First-principles data

At the MACE-MPA-0 (machine-learned potential) level, rhombohedral IrCo4Al2 in R3m, no. 160 shows a softest optical mode frequency at q = 0 (negative if unstable) of 55.36 1/cm.
According to HSE06 hybrid DFT, orthorhombic Hf3TaSiGe in Ama2, no. 40 has an average DOS within approximately ±0.4 eV of the Fermi level of 0.328 states/eV per atom.
According to vdW-DF, rhombohedral Cd7STe6 in R3m, no. 160 (remark: doubtful: it includes the strain energy of another functional's geometry) has a formation enthalpy of -0.5 eV per atom.
According to DFT (PBEsol), orthorhombic NaHg2GaS4 in Ama2, no. 40 has a crystal density of 5.340 g cm⁻³, an average nearest-neighbor distance of 2.376 Å, an a of 8.011 Å, a cell parameter along the b axis of 8.065 Å and a lattice constant c of 11.98 Å.
At the r2SCAN meta-GGA level, monoclinic Pd4Cu3Sn2 in C2/m, no. 12 (biaxial ε∥ = -1%, (100) plane) shows a mean atomic volume of 15 Å^3/atom.
At the DFT (PBEsol) level, tetragonal lithium orthoantimonate in I4/mmm, no. 139 (remark: without LO-TO splitting) shows a top zone-centre optical mode of 690 1/cm.
According to DFT-LDA, monoclinic ordered GeSe0.5Te0.5 in Cm, no. 8 (biaxial ε∥ = +3%, (001) plane) has a mean atomic volume of 24 Å^3/atom.
At the r2SCAN-L level, tetragonal YBa2Ag3O6 in P4/mmm, no. 123 (P = 12 GPa) shows a mean atomic volume of 15 Å^3/atom.
At the rev-vdW-DF2 level, CrSb3Se6S2 in C2/m shows a computed energy gap of 0.0 eV.
According to r2SCAN meta-GGA, monoclinic ordered Y3Sc0.5In0.5N4 in P2/m, no. 10 has a hole effective mass mh* harmonically averaged over directions of 0.492 m0.
According to DFT (PBEsol), cubic ordered NiSi0.5Ge0.5 in Fm-3m, no. 225 (P = 4 GPa) (remark: without LO-TO splitting) has a top zone-centre optical mode of 242 1/cm.
At the vdW-DF3-opt2 level, monoclinic Au8Ba2Bi3As in Pm, no. 6 (remark: doubtful: it includes the strain energy of another functional's geometry) shows a formation enthalpy of -0.3 eV per atom.
According to HSE06 hybrid DFT, rhombohedral Cd2Zn5S4Se3 in R3m, no. 160 has a mean atomic volume of 23 Å^3/atom.
At the PET-OMat-S (machine-learned potential) level, hexagonal ScAgNiGa in P-6m2, no. 187 shows a formation enthalpy of -0.4 eV per atom.
In experiments on unstrained MgTiO3 (R-3), the volume is 10.25 Å³/atom (diffraction). At the PET-MAD-S 1.6 (machine-learned potential) level, lithium niobate-type magnesium metatitanate (biaxial ε∥ = +2%, (0001) plane) shows a mean atomic volume of 10 Å^3/atom.
At the PBE0 level, PbGe7SeTe7 in Cm (-4.5% uniaxial strain along [100]) shows a computed minimum direct band gap of 1.580 eV.
At the RS-DDH level, orthorhombic ordered Cs2CaCl2I0.5Br1.5 in Amm2, no. 38 (-0.5% [010] uniaxial strain) shows a computed energy gap of 6.9 eV.
According to v2-sregTM, rhombohedral AuVS2 in R-3m, no. 166 (P = 20 GPa) has an average DOS within approximately ±0.2 eV of the Fermi level of 0.372 states/eV per atom and an avg. Fermi velocity vF of 4.091 10⁵ m/s.
According to PBEsol+DMFT, tetragonal La2TiZnSb2O2 in P-4m2, no. 115 has a computed energy gap of 0.0 eV.
At the DFT (PBEsol) level, orthorhombic Y8C2BiPb3 in Amm2, no. 38 (biaxial ε∥ = +0.8%, (001) plane) shows a mean atomic volume of 26 Å^3/atom.
According to PBEsol+DMFT, tetragonal Cr3FeCo4 in I4/mmm, no. 139 (biaxial ε∥ = -1.5%, (001) plane) has a max. long-lived d moment (PM state) of 0.669 μ_B, a largest instantaneous d-shell magnetic moment of 2.013 μ_B and a mass enhancement factor of 1.531.
At the OFR2 level, CrB-type NbB in Cmcm shows an optical reflectivity at a wavelength of 589 nm of 52.83 %, a n(589 nm) of 3.206, a k at 589 nm of 3.082, a n(193 nm) of 2.035 and a k at 193 nm of 2.427.
According to PET-OMat-S (machine-learned potential), hexagonal Cd2WNbN4 in P-6m2, no. 187 has a mean atomic volume of 12 Å^3/atom.
At the r2SCAN meta-GGA level, rhombohedral Cd3Al2Se6 in R3, no. 146 (using the Zn3Al2Se6 cell parameters) shows a computed minimum direct band gap of 2.081 eV.
At the MACE-MPA-0 (machine-learned potential) level, tetragonal ZrNi2Si5 in I4/mmm, no. 139 shows an elastic stiffness coefficient c44 of 25.33 GPa, a Poisson's ratio (Voigt–Reuss–Hill average) of 0.336, a polycrystalline P-wave velocity of 5.594 km s⁻¹, an aggregate shear-wave velocity VS of 2.782 km s⁻¹ and a Debye temperature from elastic wave velocities of 389.5 K.
At the MACE-MPA-0 (machine-learned potential) level, hexagonal Mg6MnAs2 in P-62c, no. 190 (remark: not the ground state) shows a formation enthalpy of -0.1 eV per atom.
According to vdW-DF2, RuCo2Pt4Ni in P2/m has an average DOS within approximately ±0.2 eV of the Fermi level of 1.300 states/eV per atom, a spin polarization near the Fermi level of -31.33 % and a largest single-site spin moment (m_max) of 1.778 μ_B.
At the HSE06 hybrid DFT level, tetragonal RhNiCu3Al5 in P4mm, no. 99 shows a formation enthalpy of -0.5 eV per atom.
Measurements on unstrained Li3PO4 (Pmn21) find a volume of 9.72 Å³/atom (diffraction). At the DFT (PBEsol) level, beta-Li3PO4 in Pmn21 (-3% uniaxial strain along [100]) shows a mean atomic volume of 10 Å^3/atom.
At the DFT (PBEsol) level, tetragonal FeCo2Ni9 in P4/mmm, no. 123 (P = 4 GPa) shows a mean atomic volume of 10 Å^3/atom.
At the PET-OMat-S (machine-learned potential) level, orthorhombic Zr2VRh3 in Immm, no. 71 shows a bulk modulus B0 of 171 GPa.
According to BLYP, orthorhombic CaIrPd in Imma, no. 74 has a mean atomic volume of 20 Å^3/atom.